DFT results

crystal & space group & system & functional & result \\
\hline
F6LiNiSr & Pmmm & - & r2SCAN+U & formation energy per atom -2.92 eV atom⁻¹ \\
Fe2OCl4·4H2O & P-42m & double counting: following, kelvin: 600 & PBEsol+DMFT at 600 K, paramagnetic & energy gap from paramagnetic DMFT 4.0 eV; largest long-time local moment (z component, paramagnetic DMFT) 4.7 Bohr magnetons; largest DMFT instantaneous local moment m_inst along the spin quantisation axis 4.72 Bohr magnetons \\
Al3FeHo3Si2 & P-62m & - & DFT-PBE & crystal density 6.76 g cm⁻³; formation energy with respect to competing phases -17 meV atom⁻¹; density of states at the Fermi level 0.38 per eV per atom \\
CsNa2Sb3Zn3 & P-6m2 & - & HSEsol & average volume per atom 29.6 Å^3/atom \\
CrN2Sc & Fd-3m & - & r2SCAN+rVV10 & formation energy per atom -1.61 eV atom⁻¹ \\
MoTe2 & P2_1/m & - & a Pourbaix diagram (r2SCAN+D4, with tabulated energies of ions and oxides) & mole fraction of constituent elements other than O and H leached or evolved as gas at 0 V, pH 0 33 %; volume ratio of oxygen-containing solid products to the parent phase at pH 0 and 0 V 0.0 \\
HfI6Tl2 & P2_1/c & - & r2SCAN+rVV10 & crystal density 6.34 g cm⁻³; formation energy with respect to competing phases -40 meV atom⁻¹; cohesion energy 3.17 eV atom⁻¹ \\
B5C11Sc4 & Pm & - & DFT-PBE & formation energy per atom -0.35 eV atom⁻¹ \\